DFT results

Li2PbGeS3Se (Cm), (010) surface, film 18.4 angstroms in thickness
functional: DFT (LDA)
valence band maximum below the vacuum level: 5.3 eV

In5GaSe3S3 (P3m1), Te dopant on a Se site (TeSe) (site 3 of 3), 8.33% Te substitution
functional: DD-r2SCANH+SOC
calculated largest energy gap near the Fermi level: 1.717 eV
calculated energy of the lowest unoccupied state relative to the highest occupied state: 1.717 eV

Pt3Se4 (R-3m), I dopant on a Se site (ISe) (site 2 of 2), 1 out of 16
functional: DFT (LDA)
N(E) within ~0.4 eV of EF: 0.332 states/eV per atom

scheelite-type caesium pertechnetate (I41/a)
functional: HSE12s
calculated VBM–CBM gap: 5.4 eV

TaNb5As2P4 (P1), W substituting for Ta, 1 in 4
functional: optB88-vdW
calculated energy of the lowest unoccupied state relative to the highest occupied state: 0.000 eV

TaMo2Si6 (C2/m), (100) surface, 11.8 Å film
functional: BEEF-vdW
N(E) within ~0.2 eV of EF: 0.346 states/eV per atom

Au6Si (P4/mmm), neutral N at an interstitial site (N_i), Si-rich case, periodic cell with 28 atoms
functional: DFT (r2SCAN)
remark: doubtful
formation energy: 2.1 eV

NaHCl2 (Pnnm)
functional: DFT (r2SCAN)
cell volume per atom: 20 Å3/atom

Sc4RuCo (I422), (100) surface, film 12.5 angstroms in thickness
functional: DFT-PBEsol
N(E) within ~0.2 eV of EF: 0.890 states/eV per atom

Rh4Ni (I4/mmm), (001) surface, film 18.2 angstroms in thickness
functional: hybrid DFT (HSE06)
N(E) within ~0.2 eV of EF: 0.888 states/eV per atom

D019 WIr3 (P63/mmc)
functional: DFT (LDA)
N(E) within ~0.4 eV of EF: 0.576 states/eV per atom

TiCo3Al2 (P4/mmm)
functional: DFT-PBEsol
formation energy: -0.6 eV per atom

TeO3 (R-3c), Be substituting for Te, 1 in 8
functional: DD-r2SCANH
remark: doubtful
calculated largest energy gap near the Fermi level: 1.836 eV
experiment: undoped TeO3 (VF3-type rhombohedral (phase I, beta-TeO3), R-3c): band gap 3.25 eV (powder)

La6Sb2AsTe3 (P-1), Ba dopant on a La site (BaLa) (next to 2 As, 1 Sb and 3 Te), 1 out of 18
functional: hybrid DFT (HSE06)
energy of substitution: 0.3 eV

RuPtNi3Al3 (Amm2)
functional: SOGGA
cell volume per atom: 12 Å3/atom

Ca3Pd4Al4 (I-42m), neutral Al antisite on the Pd site (AlPd), simulation box of 33 atoms
functional: SCAN+rVV10
N(E) within ~0.4 eV of EF: 0.420 states/eV per atom

MgCu6O8 (Fm-3m), neutral O vacancy, 30-atom cell
functional: PBEsol+DMFT
largest persistent d-electron local moment in the paramagnet: 0.404 Bohr magnetons
largest instantaneous d-shell moment m_inst: 0.903 Bohr magnetons

Mg2AuAg, (110) film, about 9 Å thick, with Cd for the outermost Ag
functional: hybrid DFT (HSE06)
calculated VBM–CBM gap: 0.0 eV

TiNbRu2 (P4/mmm), (110) surface, 6.5 Å film
functional: DFT (r2SCAN)
surface energy σ: 2.5 J/m2

Ti2WSi2 (P4/mbm), (100) surface, 9.7 Å film
functional: DFT (r2SCAN)
calculated VBM–CBM gap: 0.0 eV

Sc8CN3S3 (R-3m), neutral N vacancy, 30-atom cell
functional: DFT-PBEsol
N(E) within ~0.4 eV of EF: 0.413 states/eV per atom

PtCu (I41/amd), (001) surface, film 15.2 angstroms in thickness
functional: r2SCAN+SOC
work function Φ: 5.3 eV

Ti2Bi (I4/mmm), (100) surface, film 6.1 angstroms in thickness
functional: DFT (LDA)
remark: doubtful: it includes the strain energy of another functional's geometry
surface energy σ: 1.5 J/m2

scheelite-type scandium orthovanadate, neutral O vacancy (Vac_O), relative to the pure elements, supercell of 24 atoms
functional: optB88-vdW
remark: doubtful: it includes the strain energy of another functional's geometry
formation energy: 4.9 eV

RbKNaReO4 (I-4)
functional: DFT-PBEsol
remark: doubtful: the cell and its end members may not have kept one structure
mixing energy relative to RbK2ReO4 and RbNa2ReO4 in the I-4 structure: -11.76 meV atom⁻¹

W2Mo8Cr (C2/m), (100) surface, film 22.9 angstroms in thickness
functional: DFT (LDA)
work function Φ: 4.0 eV

ordered In0.5Ga0.25Al0.25As (I-42m), neutral Ga antisite on the Al site (GaAl), simulation box of 40 atoms
functional: hybrid DFT (HSE06)
calculated largest energy gap near the Fermi level: 1.082 eV
calculated energy of the lowest unoccupied state relative to the highest occupied state: 1.082 eV

perovskite SrIrO3 (Pnma), (001) surface, film 8.3 angstroms in thickness
functional: DFT (LDA)
remark: doubtful: it includes the strain energy of another functional's geometry
surface energy σ: 1.8 J/m2

LaY2ScP4 (P2/m)
functional: DFT-PBEsol
N(E) within ~0.4 eV of EF: 0.142 states/eV per atom

tetragonal SrCuO2, Pb dopant on a Sr site (PbSr), 1 out of 8
functional: DFT-PBEsol
unit cell dimension a: 3.886 Å
cell length c: 3.444 Å
mean dopant–neighbour distance over the 8 closest atoms: 2.637 Å
relative change in volume per atom: 0.665 %

CaHg2 (P6/mmm), (11-20) surface, film 4.9 angstroms in thickness
functional: DFT-PBEsol
surface energy σ: 0.8 J/m2

LaYRuCu, (110) slab, approximately 7 Å thick, with Au on the outermost Cu sites
functional: rMS-RPBEl
work function Φ: 3.1 eV